## Mg2CdZnSe4 (P-4m2)
r2SCAN+D4 results
volume: 25.7 Å³/atom

## GaS (gallium monosulfide) (R-3m), -0.5% uniaxial strain along [0001]
evGW@r2SCAN results
calculated smallest direct gap: 3.245 eV
measured: GaS (3-layer polytype, R-3m): band gap = 2.55 eV (film, room-temperature photoluminescence)